First-principles data

r2SCAN meta-GGA run on sodium (Na) [Im-3m, #229] finished: cell parameter a = 4.209 Å, density = 1.024 g/cm3, average nearest-neighbor distance = 3.645 Å, mean Na–neighbor distance (8 nearest neighbors) = 3.645 Å [lab value: a = 4.276 Å (bcc (A2), 293 K), density = 971 kg/m³ (293 K)]
DFT (PBE) run on tantalum(V) oxide (Ta2O5) [Cmmm, #65], (100) facet, 9.7 Å thick film finished: average nearest-neighbor distance = 1.927 Å, z_max − z_min of the slab's atomic positions = 8.668 Å, shortest interatomic distance = 1.857 Å
PBE+rVV10L run on RuFe, film, in (110) orientation,, about 8 Å thick, with osmium in place of the outermost ruthenium finished: magnetic moment per atom = 1.23 μ_B/atom
r2SCAN meta-GGA run on copper zinc tin sulfide (Cu2ZnSnS4) [I-42m, #121], neutral Zn-on-Sn antisite defect (Zn(Sn)), 32-atom host supercell, chemical potentials taken from the elemental phases (remark: doubtful: it includes the strain energy of another functional's geometry) finished: defect formation enthalpy ΔHf = 0.01 eV
vdW-DF-cx run on yttrium tritelluride (YTe3) [Cmcm, #63] finished: density of states within about 0.2 eV of the Fermi energy = 0.239 states/eV per atom
DFT (PBEsol) run on gold (Au) [Im-3m, #229] finished: volume = 17.0 Å3/atom [lab value: Au (Fm-3m): volume = 16.88 Å³/atom (293 K, diffraction)]
DFT (PBE) run on TaW(100) surface [Cmmm, #65], 11.1 Å thick film finished: density of states within about 0.2 eV of the Fermi energy = 1.060 states/eV per atom
DFT (PBEsol) run on lithium bismuthate (LiBiO3) [R-3c, #167], (11-20) facet, 8.1 Å thick film finished: E_vac − E_VBM = 7.16 eV